Experiment gives unstrained NiTiO3 (R-3) a saturation moment per atom of 0.446 μB (in a saturating field, 1.5 K, pulsed-field magnetisation). HSE gives ilmenite NiTiO3 (R-3) (+4.5% uniaxial strain along [1-100]) (remark: not the ground state) a magnetic moment per atom of 0.40 μB/atom.

r²SCAN+SOC gives MgCu (No. 123) (on the lattice of MgNi) a density of states within about 0.2 eV of the Fermi energy of 0.264 states/eV per atom.

HSE gives Al₂PSb (No. 160) (+1.5% uniaxial strain along [0001]) a lowest optical phonon frequency at Γ (imaginary shown as negative) of 48.64 1/cm.

B3PW91 gives Cu2Al2S2TeSe (P1) a calculated bandgap energy of 2.65 eV.

r²SCAN predicts that LuInSe₂ (No. 166) (remark: without LO-TO splitting) has a highest-frequency Γ mode without LO–TO splitting of 165 1/cm.

GGA-PBEsol predicts that KRbRuS₂Cl₄ (No. 119) (remark: without LO-TO splitting) has a highest-frequency Γ mode without LO–TO splitting of 451 1/cm.

WC predicts that Cd₂PtAg (No. 123) has a lowest optical phonon frequency at Γ (imaginary shown as negative) of 80.49 1/cm.

HSE predicts that CoNi₅Al₂ (No. 139) has a density of states within about 0.4 eV of the Fermi energy of 0.295 states/eV per atom, an electron spin polarization in an energy window around E_F of -7.99 % and a largest on-site spin moment of 2.013 μ_B.

r²SCAN gives NiPt₃Co₄ (No. 21) a magnetic moment per atom of 1.23 μB/atom.

Experimentally, AgSbF6 (Ia-3) has a volume of 14.93 Å³/atom (diffraction). r²SCAN predicts that silver hexafluoroantimonate(V) (No. 148) (remark: doubtful: it relaxed to a cell whose proportions differ from the given one's by over 8%) has a V/N of 15.8 Å^3/atom.

rVV10 gives titanium tritelluride (No. 11) a V/N of 28.4 Å^3/atom.

HISS predicts that NiInGe (No. 216) has a calculated bandgap energy of 0.00 eV.

DD-RSH-CAM gives Ra₃SrO₄ (No. 65) a calculated bandgap energy of 4.38 eV.

optPBE-vdW predicts that Ca₄TeSI₂ (No. 10) has a V/N of 30.6 Å^3/atom.

SOGGA predicts that Eu2Au4ZnGaIn2 (C222) has an enthalpy of formation of -0.52 eV atom⁻¹.

r²SCAN predicts that Sr2Y2LiAgSe6 (Amm2) has a hole effective mass m_h* harmonically averaged over directions of 0.555 m_e.

Measurements on Ba2ZnO3 (C2/c) find a volume of 17.36 Å³/atom (diffraction). LDA gives Ba2ZnO3 (Immm) a V/N of 16.6 Å^3/atom.

GGA-PBEsol predicts that MgZr₆Sn (No. 187) has a V/N of 21.6 Å^3/atom.

PBEsol on HSE06 bands+SOC gives LiHfPtTl (F-43m) an isotropically averaged electron mobility μ_e at 300 K of 35.19 cm² V⁻¹ s⁻¹ and a directionally averaged hole mobility at 300 K of 79.00 cm² V⁻¹ s⁻¹.

GGA-PBEsol predicts that VReSb₄ (No. 8) (remark: without LO-TO splitting) has a highest-frequency Γ mode without LO–TO splitting of 273 1/cm.

GGA-PBEsol gives WMo₃ (No. 71) (on the lattice of TiMo3) a lowest optical phonon frequency at Γ (imaginary shown as negative) of 139.9 1/cm, a dimensionless electron–phonon coupling λ_el-ph of 0.378 and a conduction-electron mean free path at 300 K of 13.97 nm.

r²SCAN+SOC gives AgInSTe (No. 24) a calculated smallest direct gap of 0.586 eV.

GGA-PBEsol predicts that MgTl₂SiSe₄ (No. 121) has a Debye temperature from elastic constants of 163.4 K.

r²SCAN+D3(BJ)-ATM gives Mg3CdS4 (P-4m2) a calculated smallest direct gap of 3.215 eV.